Calculated properties

monoclinic Ba2AuN2 (C2/c) was studied in DFT (PBEsol), where its mean atomic volume equals 23.6 Å³ per atom.

Experimentally, SnO2 (P42/mnm) has a volume of 11.92 Å³/atom (diffraction). Within SevenNet-0 (machine-learned potential), α-PbO2-type SnO2 (Pbcn) is found to have a mean atomic volume of 12.4 Å³ per atom.

rhombohedral Nb7Fe6 (R-3m) was studied in MACE-MPA-0 (machine-learned potential), where its mean atomic volume equals 14.8 Å³ per atom.

In2Al3GaTe5Se (Cm) was studied in HSE06+D3, where its mean atomic volume equals 32.2 Å³ per atom.